Simulation summary

Compound; Space group; System; experiment; Functional; Remark; Result
rock-salt ZrS; Fm-3m; -; -; GGA-PBE; doubtful: it includes the strain energy of another functional's geometry; E_f -1.47 eV/atom
ordered InAs0.5Sb0.5; P3m1; -; -; GGA-PBE; -; "lattice parameter a 4.510 Å; lattice parameter c 7.424 Å; volumetric mass density 5.413 g/cc; mean nearest-neighbour distance 2.725 Å"
NbWReS6; -; two-dimensional (2D) nanosheet; -; WC; -; VBM depth below vacuum 5.75 eV
W4SSe7; P3m1; +1.2% uniaxial strain along [1-100]; -; HSE06@PBE; -; calculated bandgap 1.13 eV
bismuth-I; -; -1.5% biaxial strain in the (0001) plane; -; r²SCAN; -; (0001) out-of-plane strain 2.590 %
ordered Si0.5Ge2.5N4; Cc; -; -; PET-OMat-S (machine-learned potential); -; volume per atom 12.4 A^3/atom
LuAlTa2Se8; Cm; -; -; PET-MAD-S 1.6 (machine-learned potential); without LO-TO splitting; maximum zone-center phonon frequency (no LO-TO splitting) 363 1/cm
Bi2Te; P4/nmm; at 1 GPa; -; r²SCAN+D3(BJ); -; calculated bandgap 0.00 eV
SnSSe; -; two-dimensional (2D) nanosheet; -; LDA; -; calculated bandgap 0.80 eV
Al3B5N8; Imm2; -; -; PBE+D3(BJ); -; calculated smallest direct gap 1.649 eV
CoNi2Si6; Immm; +3% uniaxial strain along [100], other dimensions held; -; GGA-PBEsol; -; "near-Fermi-level density of states (DOS, window half-width ≈ 0.2 eV) 0.172 states/eV per atom; uniaxial stress (tension positive) 8.144 GPa"
InGaPBi; Pmm2; -; -; MACE-MPA-0 (machine-learned potential); doubtful: it relaxed to a cell whose proportions differ from the given one's by over 8%; lowest optical phonon frequency at Γ (imaginary shown as negative) 50.15 1/cm
Ba2Fe4S3Se3; Amm2; +3% shear strain between [010] and [001]; -; WC; doubtful; "near-Fermi-level density of states (DOS, window half-width ≈ 0.4 eV) 0.706 states/eV per atom; energy difference ΔE with respect to the unstrained lattice 1.425 meV per atom; shear stress τ 0.737 GPa"
HgZnSeTe; R3m; -; -; Stillinger-Weber (force field); -; K0 55 GPa
NiV2; Fm-3m; -; -; PET-OMat-S (machine-learned potential); -; "elastic modulus C11 150.3 GPa; elastic modulus C12 135.6 GPa; elastic modulus C44 -5.30 GPa"
Cu4NH; P-43m; -1.2% biaxial strain in the (001) plane; -; PET-OMat-S (machine-learned potential); without LO-TO splitting; maximum zone-center phonon frequency (no LO-TO splitting) 1221 1/cm
cubic scandium mononitride; -; +1.6% biaxial strain in the (001) plane; ScN (Fm-3m): highest zone-centre phonon 340.7 cm⁻¹ (film, spectroscopic ellipsometry); PET-MAD-S 1.6 (machine-learned potential); without LO-TO splitting; maximum zone-center phonon frequency (no LO-TO splitting) 388 1/cm
SnSi2Ge3; I-4m2; +1.5% biaxial strain in the (001) plane, other dimensions held; -; GGA-PBE; -; "energy difference ΔE with respect to the unstrained lattice 4.870 meV per atom; average in-plane stress (tensile positive) 2.045 GPa"
CdZn5Se6; P3m1; -; -; GGA-PBEsol; -; volume per atom 23.3 A^3/atom
LaTaO4; P-4m2; -; -; GGA-PBE; -; calculated smallest direct gap 2.771 eV
ZrPtSe4; P-3m1; -3% uniaxial strain along [11-20], other dimensions held; -; PBE+D3(BJ); -; "mean nearest-neighbour distance 2.585 Å; shortest Pt nearest-neighbour distance 2.498 Å; distance from Pt to its farthest first-shell neighbor 2.511 Å"
CaSn3Se2S2; P4/mmm; -2% biaxial strain in the (001) plane; -; LDA; -; "energy difference ΔE with respect to the unstrained lattice 10.68 meV per atom; average in-plane stress (tensile positive) -3.725 GPa"
KLaTi2O6; Amm2; at 4 GPa; -; HSEsol; -; calculated smallest direct gap 3.502 eV
Na2Mn3P2Cl2; C2/c; -; -; GGA-PBEsol; -; magnetic moment per atom 0.92 Bohr magnetons per atom